Calculated properties

HSE03 gives the (100) HfTiO₄ surface (space group I4̄m2) (3.9 Å thick) an electron affinity of 3.1 eV.

LDA predicts that YPt5 (space group P6/mmm) has a volume of 17 Å³/atom.

SevenNet-0 (machine-learned potential) predicts that Sr_{K} in RbKCl₂ (space group P4/mmm) (site fraction 1/8) has a substitution energy of -1.6 eV.

LDA predicts that PbNCSCl (space group P2₁/m) has a mean electron effective mass of 0.88 m_e.

LDA predicts that CdI2-type HfSe₂ has a volume of 23 Å³/atom.

GGA-PBEsol gives the (110) surface of Ti3Co2NiSi3 (space group Amm2) (3.5 Å film) a surface energy of 2.6 J/m2.

PBEsol+D3(BJ) predicts that a neutral F interstitial in PI3 (space group R-3) (32-atom cell) has a calculated widest gap near the Fermi level of 1.390 eV and a calculated gap between filled and empty levels of 0.280 eV.

MS2 gives V_{Ge}⁰ (site 4 of 5) in Ge₅Si₁₁ (space group Pm) (supercell size: 32 atoms, chemical potential limit: Ge-rich) (remark: doubtful: it includes the strain energy of another functional's geometry) a formation energy of 2.9 eV.

PBE+D3 gives Bi₂Sb₂S₃TeSe₂ (space group Pm) a mean electron effective mass of 0.20 m_e.

r²SCAN predicts that the (112̄0) TiAl surface (space group P6̄m2) (5.7 Å thick) has a work function of 3.4 eV.

GGA-PBE predicts that Cs₂LiSbI₄Br₂ (space group Pm) has a mean electron effective mass of 0.20 m_e.

GGA-PBEsol gives K₃TaNb₂O₉ (space group Cmmm) a formation energy of -2.7 eV/atom.

GGA-PBEsol gives a (11-20) film of MoN (about 9 Å thick) a work function of 4.4 eV.

GGA-PBE predicts that L11 PtAg (space group R-3m) has a formation energy of 0.0 eV/atom.

PET-OMat-S (machine-learned potential) gives RbYCdAs₂ (space group Cmc2₁) a shear modulus (Hill average) of 22.00 GPa and a Young's modulus (Hill average) of 55.46 GPa.

GGA-PBEsol predicts that the (001) HfSnO₄ surface (space group P2₁/c) (5.3 Å thick) has a surface energy of 1.4 J/m2.

HSE06@PBE predicts that a sheet of W2S3Se (space group Pm) (1 layer) (remark: doubtful) has an ionization energy of 5.5 eV.

GGA-PBE gives V_{As}⁰ (next to 3 Ga and 1 In) in InGa₂AlAs₄ (space group Pm) (calculated in a cell of 32 atoms) a mean outward shift of the defect site's first shell of neighbours of -0.181 Å and a largest shift of a host atom of 0.954 Å.

HSE gives a neutral Ga vacancy in a sheet of InGaS2 (36-atom cell) a calculated widest gap near the Fermi level of 1.910 eV, a calculated gap between filled and empty levels of 0.173 eV and a largest spin moment on one atom of 0.069 μB.

HSE03 predicts that a slab model of the (010) surface of Ta₂O₅ (approximately 13 Å thick, with Se on the outermost O sites) has a calculated band gap of 0.0 eV.

GGA-PBE predicts that the (010) In₂AlN₃ surface (space group Imm2) (20.3 Å thick) has a calculated band gap of 0.6 eV.

GGA-PBE predicts that RuIr₂NiSi₈ (space group Pmmm) (remark: doubtful: it includes the strain energy of another functional's geometry) has a formation energy of -0.4 eV/atom.

PET-MAD-S 1.6 (machine-learned potential) gives CsGeI₃ (space group R3m) a volume of 44 Å³/atom. Measurements on it find a volume of 42.79 Å³/atom (293 K, diffraction).

GGA-PBEsol predicts that the (112̄0) FePd surface (space group R3̄m) (9.3 Å thick) has a work function of 4.5 eV.